formula & space group & system & method & remark & result & lab value \\
\hline
Cu2GeS3 & Imm2 & Ge-site Bi, 1 in 5 & HISS & - & density of states within about 0.4 eV of the Fermi level 0.227 states/eV per atom & - \\
SrSeO3 & Pnma & (100)-oriented surface, 6.2 Å film & vdW-DF-cx & - & ionization potential 5.43 eV & - \\
stannite-type Cu2HgSnS4 & - & Sn-site As, 1 in 4 & r2SCAN+SOC & - & substitution energy 1.69 eV & - \\
CoPt3Ni2 & C2/m & - & r²SCAN & - & lattice constant a 13.72 Å; lattice constant b 2.694 Å; lattice constant c 4.531 Å; density 15.92 g/cm³; mean distance to the nearest neighbour 2.595 Å; β of the conventional cell 108.5 ° & - \\
bcc Mo & - & - & GGA-PBEsol & - & density of states within about 0.4 eV of the Fermi level 0.677 states/eV per atom & - \\
Ag5In2Sn2 & P-1 & - & HSE & doubtful: it includes the strain energy of another functional's geometry & formation energy 0.04 eV/atom & - \\
Ba3Fe2O5Te & P4/mmm & - & r²SCAN & not the ground state & lattice constant a 4.062 Å; lattice constant c 12.09 Å & - \\
HfRhCuZn & F-43m & - & r²SCAN & - & lattice constant a 6.213 Å & - \\
Zn2TiO4 & Imma & Ga substituting for Zn (4-fold site), 1 in 8 & TASK & doubtful & net spin moment of the cell 0.379 μB; largest spin moment on one atom 0.304 μB & - \\
KRb5Br6 & Cm & - & r2SCAN+D4 & doubtful & hole mass (harmonic mean over directions) 1.600 m_e & - \\
MgZnS2 & Pmn21 & (100) surface, 11.7 Å film & HSE03 & - & electron affinity 2.99 eV & - \\
InGaZnO4 & R3m & neutral N interstitial, 28-atom cell & HSE & - & calculated widest gap near the Fermi level 1.582 eV; calculated gap between filled and empty levels 1.582 eV; net spin moment of the cell 1 μB; largest spin moment on one atom 0.542 μB & undoped InGaZnO4 (R-3m): band gap = 3.27 eV (powder, optical gap) \\
Ta2Ti3C5 & Immm & - & BEEF-vdW & - & density of states within about 0.2 eV of the Fermi level 0.290 states/eV per atom & - \\
K2NaInI4 & P2/m & - & GGA-PBEsol & - & bulk modulus 15 GPa & - \\
HfZrCS & P-3m1 & - & r2SCAN+SOC & - & density of states within about 0.4 eV of the Fermi level 0.210 states/eV per atom & - \\
A15 Mo3Si & Pm-3n & - & DFT-LDA & - & density of states within about 0.4 eV of the Fermi level 0.496 states/eV per atom & - \\
BaGaGeH & P3m1 & (11-20) surface, 4.3 Å film & GGA-PBEsol & - & ionization potential 3.63 eV & - \\
SnSi7Ge8 & P-4m2 & Al substituting for Si (site 3 of 4), 1 in 14 & GGA-PBEsol & - & calculated gap between filled and empty levels 0.000 eV & - \\
Hf8CN7 & P2/m & neutral Hf vacancy (site 4 of 4), 32-atom cell, from the pure elements & r²SCAN & - & formation energy 4.45 eV & - \\
cinnabar-type CdTe & - & - & AM05 & - & calculated gap between filled and empty levels 0.024 eV & - \\
CoPdZnO4 & Imma & Zn-site Al, 1 in 4 & HSE & - & net spin moment of the cell 7 μB; largest spin moment on one atom 2.695 μB & - \\
CrAsSe & P213 & (001)-oriented surface, 12.1 Å film & HSE12 & doubtful: the run may have ended in a false, metastable or unconverged electronic or spin state & electron affinity 4.20 eV & - \\
TiNb2B2 & P4/mbm & (101) surface, 11.5 Å film & PBEsol+DMFT & - & largest lasting moment of a d shell in the paramagnet 0.240 μB; largest instantaneous moment of a d shell 1.767 μB; mass enhancement of the quasiparticles 1.135 & - \\
In3Ga5Se6S2 & Pm & neutral In-on-Ga antisite (site 2 of 5), 32-atom cell, from the pure elements & MACE-MPA-0 (machine-learned potential) & doubtful: it includes the strain energy of another functional's geometry & formation energy 0.38 eV & - \\
WMo2SSe5 & Cm & sheet, 2 layers & DFT-LDA & doubtful & ionization potential 5.66 eV & - \\
Ir3Rh15Al16Ga2 & C2/m & close pair & HSE & doubtful: it includes the strain energy of another functional's geometry & interaction energy of the pair (negative for attraction) 0.004 eV & - \\
La2Ni4InGa3 & P-4m2 & neutral La-on-Ga antisite (4-fold site), 30-atom cell, from the pure elements & r²SCAN & - & formation energy 1.13 eV & - \\
La2Pd4Zn3In & P-4m2 & neutral Pd vacancy (site 2 of 3), 30-atom cell & GGA-PBEsol & - & density of states within about 0.4 eV of the Fermi level 0.584 states/eV per atom & - \\
FePt3Ni2 & Cmmm & neutral Ni-on-Pt antisite (next to 2 Fe, 6 Ni and 4 Pt), 36-atom cell & r2SCAN+rVV10 & - & density of states within about 0.4 eV of the Fermi level 0.788 states/eV per atom; spin polarisation near the Fermi level -59.52 %; net spin moment of the cell 38.4 μB; largest spin moment on one atom 3.438 μB & - \\
Ba4LaRu3O12 & R-3m & Ru-site Fe (site 1 of 2), 1 in 6 & r2SCAN+rVV10 & not the ground state; doubtful: it includes the strain energy of another functional's geometry & substitution energy -1.02 eV & - \\
Ag3CuIn & Pnma & (100)-oriented surface, 13.9 Å film & r²SCAN & - & mean distance to the nearest neighbour 2.684 Å; distance between the film's outermost nuclei 12.79 Å; shortest distance between two atoms 2.412 Å & - \\
Ca2AlO4 & I4/mmm & Al-site Si, 1 in 5 & HSE & - & substitution energy -2.65 eV & - \\